Ti2Si3C5 in P3m1; HSE06 hybrid DFT; lowest optical phonon at the zone centre (negative if imaginary): 80.98 cm⁻¹
Zn2MgSSe2 in No. 71; HSE06 hybrid DFT; energy of formation: -0.86 eV/atom
SnMoNb6 in No. 200; r2SCAN meta-GGA (remark: doubtful); density of states within about 0.2 eV of the Fermi level: 0.610 states/eV per atom
TlKH2I4 in No. 97; r2SCAN meta-GGA; lowest optical phonon at the zone centre (negative if imaginary): 23.31 cm⁻¹; mean electronic relative permittivity: 4.170; long-wavelength refractive index (mean over directions): 2.042; birefringence (extraordinary less ordinary index): -0.267
CuAu-ordered Ga0.5Al0.5N, at a pressure of 12 GPa; DFT (PBEsol) (remark: doubtful: two programs disagree under PBEsol); lattice thermal conductivity along the c axis at 300 K: 148.9 W/(m K)
Cs2SiP2 in No. 72; DFT (PBEsol); volume: 32.0 Å³/atom; vs lab value: volume = 32.66 Å³/atom (diffraction)
Zn2Au2Pd in No. 166; DFT (PBEsol); elastic constant C33: 187.9 GPa; elastic constant C44: 48.66 GPa; Poisson's ratio (Hill average): 0.380; longitudinal speed of sound in a polycrystal: 3.868 km/s; transverse speed of sound in a polycrystal: 1.702 km/s; elastic Debye temperature: 231.4 K
Pd4Mo in No. 87, +3% (001) biaxial strain; HSE06 hybrid DFT; density of states within about 0.2 eV of the Fermi level: 0.576 states/eV per atom; energy relative to the unstrained cell: 13.61 meV/atom; mean in-plane stress, positive in tension: 4.721 GPa